Simulation summary

TiIrRuAl6 (P4mm); MS-PBEl; average volume per atom: 17.9 Å^3/atom
Na2Ga2O2SSe (Pm); HISS; calculated band gap: 4.05 eV
CaH2 (P42/mnm); PET-OMAD-S (machine-learned potential); ΔE (vs. Pnma phase): 150.7 meV atom⁻¹
manganese platinum germanide (Mn2PtGe) (P4/mmm); HSE03; average DOS within approximately ±0.2 eV of the Fermi level: 0.330 states/eV per atom; spin polarization near the Fermi level: -5.85 %; maximum spin magnetic moment on a single atom: 4.326 μ_B
CdZn7S4Se4 (P3m1); MN12-SX; calculated minimum direct band gap: 1.769 eV
CGe3 (P-4m2); OFR2; enthalpy of formation: 0.48 eV/atom
barium silver oxide (BaAgO2) (Cmmm), cell parameters taken from SrAgO2; SG4; average DOS within approximately ±0.2 eV of the Fermi level: 0.388 states/eV per atom
cerium copper germanide (CeCuGe) (P6_3/mmc), biaxially strained by +1.6% in the (0001) plane; DFT-PBEsol; average volume per atom: 19.7 Å^3/atom; vs expt.: unstrained CeCuGe (P63/mmc): volume = 20.97 Å³/atom (diffraction)